First-principles data

Task: estimate the DFT (r2SCAN) result for half-Heusler ScNiBi.
Answer: a-axis lattice constant 6.209 Å
In the lab, it shows a = 6.19 Å (half-Heusler (MgAgAs type), single crystal, X-ray diffraction).

Q: What does hybrid DFT (HSE06) give for tetragonal RbLaMo2O8 (P4/nnc)?
A: The a-axis lattice constant is 6.436 Å and the unit cell dimension c is 9.693 Å.

Task: estimate the DFT (r2SCAN) result for monoclinic Sc4AuSe3 (P2/c).
Answer: a-axis lattice constant 6.845 Å, length of lattice vector b 7.788 Å and unit cell dimension c 6.619 Å

Task: estimate the DFT (r2SCAN) result for a Co-for-Ni substitution in tetragonal RhNi2Zn3 (P4/mmm) (1 in 8).
Answer: a-axis lattice constant 2.914 Å, unit cell dimension c 8.575 Å, average distance from the impurity site to the 14 nearest atoms 2.651 Å and change in average atomic volume -0.170 %

Q: What does DFT (r2SCAN) give for monoclinic Mg2Cd5S5Se2 (Cm)?
A: The a-axis lattice constant is 13.80 Å, the length of lattice vector b is 4.169 Å and the unit cell dimension c is 12.46 Å.

Q: What does hybrid DFT (HSE06) give for monoclinic KNaZnO2 (C2/c)?
A: The a-axis lattice constant is 7.010 Å, the length of lattice vector b is 9.690 Å, the unit cell dimension c is 5.521 Å and the β angle of the conventional unit cell is 126.2 deg.

Q: What does DFT (r2SCAN) give for a Cd-for-In substitution in tetragonal LaPd9In2 (P4/mmm) (1 in 4)?
A: The a-axis lattice constant is 4.105 Å, the unit cell dimension c is 12.01 Å, the average distance from the impurity site to the 12 nearest atoms is 2.850 Å and the change in average atomic volume is -0.062 %.

Task: estimate the DFT (r2SCAN) result for a Ru-for-Fe substitution in cubic FePd7 (Fm-3m) (1 in 4).
Answer: a-axis lattice constant 7.789 Å, average distance from the impurity site to the 12 nearest atoms 2.772 Å and change in average atomic volume 0.537 %

Q: What does DFT (r2SCAN) give for Na substituting for Li in LiCd2GaSe4 (I-4) (1 in 4)?
A: The a-axis lattice constant is 5.932 Å, the unit cell dimension c is 11.98 Å, the average distance from the impurity site to the 4 nearest atoms is 2.717 Å and the change in average atomic volume is 2.019 %.

Task: estimate the DFT (r2SCAN) result for Si substituting for Al (site 2 of 4) in In2Al4P3Sb3 (P3m1) (25% Si).
Answer: a-axis lattice constant 4.248 Å, unit cell dimension c 20.21 Å, average distance from the impurity site to the 4 nearest atoms 2.499 Å and change in average atomic volume -0.696 %

Q: What does DFT (r2SCAN) give for a Cu-for-Mg substitution in tetragonal Mg2Rh5CoB2 (P4/mbm) (1 in 8)?
A: The a-axis lattice constant is 9.303 Å, the unit cell dimension c is 2.891 Å, the average distance from the impurity site to the 15 nearest atoms is 2.803 Å and the change in average atomic volume is -0.592 %.

Q: What does hybrid DFT (HSE06) give for a N-for-O substitution (next to 2 H) in monoclinic H2FePO5 (C2/c) (3.33% N) (remark: not the ground state)?
A: The a-axis lattice constant is 6.690 Å, the length of lattice vector b is 7.856 Å, the unit cell dimension c is 7.430 Å, the average distance from the impurity site to the 2 nearest atoms is 1.039 Å and the change in average atomic volume is 0.068 %.

Task: estimate the DFT (r2SCAN) result for a Fe-for-Cu substitution in chalcopyrite copper aluminum telluride (1 in 8).
Answer: a-axis lattice constant 6.053 Å, unit cell dimension c 12.02 Å, average distance from the impurity site to the 4 nearest atoms 2.612 Å and change in average atomic volume 0.418 %

Task: estimate the DFT (r2SCAN) result for Rb5Hg19 (I4/m).
Answer: a-axis lattice constant 11.83 Å and unit cell dimension c 10.88 Å
In the lab, it shows a = 11.561, c = 10.51 Å (defect BaAl4 type, tetragonal).

Q: What does r2SCAN+D3(BJ) give for monoclinic Bi5SbS4Te5 (Cm)?
A: The a-axis lattice constant is 20.39 Å, the length of lattice vector b is 4.212 Å, the unit cell dimension c is 13.77 Å, the theoretical density is 6.932 g/cm3, the average nearest-neighbor distance is 2.860 Å and the β angle of the conventional unit cell is 128.5 deg.

Task: estimate the DFT (r2SCAN) result for a Br-for-N substitution in Ti2InN MAX phase (1 in 8).
Answer: a-axis lattice constant 3.136 Å, unit cell dimension c 14.12 Å, average distance from the impurity site to the 6 nearest atoms 2.419 Å and change in average atomic volume 4.777 %

Q: What does DFT (r2SCAN) give for a Se-for-N substitution in rhombohedral TiZrCN (R3m) (1 in 7)?
A: The a-axis lattice constant is 3.223 Å, the unit cell dimension c is 15.74 Å, the average distance from the impurity site to the 6 nearest atoms is 2.497 Å and the change in average atomic volume is 5.053 %.

Q: What does DFT (r2SCAN) give for an Ag-for-Cu substitution (site 2 of 3) in monoclinic SrCa2Cu9 (C2/m) (1 in 27)?
A: The a-axis lattice constant is 9.099 Å, the length of lattice vector b is 5.251 Å, the unit cell dimension c is 8.847 Å, the average distance from the impurity site to the 6 nearest atoms is 2.621 Å and the change in average atomic volume is 1.293 %.

Q: What does DFT (r2SCAN) give for a N-for-O substitution (site 4 of 4) in rhombohedral MgTi2O4 (R3m) (1 in 16)?
A: The a-axis lattice constant is 5.877 Å, the unit cell dimension c is 15.05 Å, the average distance from the impurity site to the 4 nearest atoms is 1.999 Å and the change in average atomic volume is 0.080 %.

Q: What does r2SCAN+D3(BJ) give for tetragonal CdSn7O8 (P4mm)?
A: The a-axis lattice constant is 3.804 Å and the unit cell dimension c is 18.86 Å.

Q: What does DFT (r2SCAN) give for a Pd-for-Au substitution in tetragonal La2AuIn8 (P4/mmm) (1 in 4)?
A: The a-axis lattice constant is 4.805 Å, the unit cell dimension c is 12.38 Å, the average distance from the impurity site to the 8 nearest atoms is 2.806 Å and the change in average atomic volume is -0.668 %.

Q: What does DFT (r2SCAN) give for rhombohedral ordered Rb0.8K0.2H (R-3m)?
A: The a-axis lattice constant is 4.194 Å and the unit cell dimension c is 51.48 Å.

Task: estimate the DFT (r2SCAN) result for a Cl-for-Br substitution in trigonal InSnVBr6 (P312) (1 in 18).
Answer: a-axis lattice constant 7.075 Å, unit cell dimension c 6.954 Å, mean nearest-neighbor distance dNN of the dopant site 2.417 Å and change in average atomic volume -0.756 %

Q: What does DFT-PBEsol give for KBi2NbO6 (C2/c)?
A: The a-axis lattice constant is 10.78 Å, the length of lattice vector b is 10.02 Å and the unit cell dimension c is 6.254 Å.